r2SCAN run on ordered Sc0.5Al0.5N [Cm, no. 8], -1.5% biaxial strain parallel to (010) finished: volume = 12 Å³ per atom
rev-vdW-DF2 run on As2SiMoO8 [Pm, no. 6] finished: volume = 15 Å³ per atom
PBEsol run on TiSiO4 [P-3m1] finished: volume = 20 Å³ per atom
PBEsol run on HfTi2GeO8 [Pm, no. 6] finished: volume = 17 Å³ per atom
PET-OMat-S (machine-learned potential) run on orthorhombic copper zinc silicon sulfide, -1.2% biaxial strain parallel to (001) finished: volume = 18 Å³ per atom [measured: unstrained Cu2ZnSiS4 (Pmn21): volume = 18.26 Å³/atom (296 K, diffraction)]
LDA run on ordered ZnS0.5Se0.5 [P-4m2, no. 115], uniaxially strained by +2.4% along [001] finished: volume = 20 Å³ per atom
PET-OMAD-S (machine-learned potential) run on NbOS [Cmmm, no. 65], under 3 GPa pressure finished: volume = 15 Å³ per atom
PET-OMAD-S (machine-learned potential) run on ordered Mg0.1Cd0.1Zn0.8Se [P3m1, no. 156] finished: volume = 23 Å³ per atom
PBEsol run on Ta3VW2N6 [Pmm2, no. 25], +3% biaxial strain parallel to (001) finished: volume = 11 Å³ per atom
PBEsol run on Ca2LaCP [P4mm] finished: volume = 24 Å³ per atom
PBE run on BaSrHfTiO6 [P4/nmm] finished: volume = 14 Å³ per atom
MACE-MPA-0 (machine-learned potential) run on Li4NbCu3O8 [C2/m, no. 12], +3% biaxial strain parallel to (001) finished: volume = 10 Å³ per atom